We ran r2SCAN+rVV10 on orthorhombic Ag3Ca4Li (space group Pmm2, no. 25) and found that its density is 3.75 g/cm³, its energy above competing phases is 21 meV/atom, its cohesive energy is 2.70 eV/atom and its states at Fermi level is 0.60 per eV per atom.
Measurements on SrF2 (Fm-3m) find a volume of 16.26 Å³/atom (diffraction). When cubic SrF2 (space group Fm-3m) (no spin) is calculated with r²SCAN, the volume is 16.2 Å³/atom.
We ran r2SCAN+rVV10 on trigonal In2Bi2Se5 (space group P-3m1, no. 164) and found that its volume is 27.1 Å³/atom.
We ran r²SCAN on orthorhombic Sn2CoGd (space group Cmcm, no. 63) and found that its bulk modulus is 85 GPa.
When a rhombohedral OsTi3Zr2(20-25) slab (space group R-3m, no. 166) is calculated with r²SCAN, the work function is 3.50 eV.
When Cu2GeSe3 (Imm2) is measured, the density is 5.57 g/cm³. We ran r²SCAN on orthorhombic copper germanium selenide (space group Imm2, no. 44) and found that its density is 5.59 g/cm³, its energy above competing phases is 12 meV/atom and its states at Fermi level is 0.12 per eV per atom.
When GdPd5 (space group Cmmm) is calculated with r²SCAN, the volume is 16.6 Å³/atom.
We ran r²SCAN on Ni5Cu2Sb (space group I4/mmm) and found that its formation energy is -0.02 eV/atom.
Experimentally, ZrO2 (monoclinic, P21/c) has a mean surface energy of 2.9 J/m² (surface enthalpy, hydrated surface, averaged over facets, calorimetry on nanoparticles). We ran r²SCAN on an antipolar orthorhombic zirconium dioxide(1 0 1) slab and found that its surface energy is 1.54 J/m2.
We ran r²SCAN on Zn2TeSe (space group R3m) and found that its bulk modulus is 56 GPa.
In experiments on YAl3 (hexagonal, high-temperature), the density is 3.6 g/cm³. We ran r²SCAN on BaPb3-type yttrium trialuminide and found that its density is 3.63 g/cm³, its energy above competing phases is 8 meV/atom, its cohesive energy is 4.18 eV/atom and its states at Fermi level is 0.31 per eV per atom.
We ran RPBE on a rhombohedral Ni4Ti3Mg(0001) slab (space group R-3m, no. 166) and found that its adsorption energy of H by RPBE is -0.35 eV, its adsorption energy of N by RPBE is -1.39 eV and its adsorption energy of H less that of N by RPBE is 1.03 eV.
We ran r²SCAN on trigonal Al6Pd5 (space group P-3m1, no. 164) and found that its density is 6.97 g/cm³, its energy above competing phases is 34 meV/atom, its cohesive energy is 4.66 eV/atom and its states at Fermi level is 0.29 per eV per atom.
When orthorhombic GaTa4B (space group Cmcm, no. 63) is calculated with r²SCAN, the magnetic moment is 0.00 μB/atom.
When rhombohedral Ca6N2Te3 (space group R-3c, no. 167) is calculated with r2SCAN+rVV10, the bulk modulus is 52 GPa.
We ran r2SCAN+U, scaled to measurement on alpha-cadmium sulphate and found that its energy of Mn²⁺'s emission from r2SCAN+U is 2.21 eV.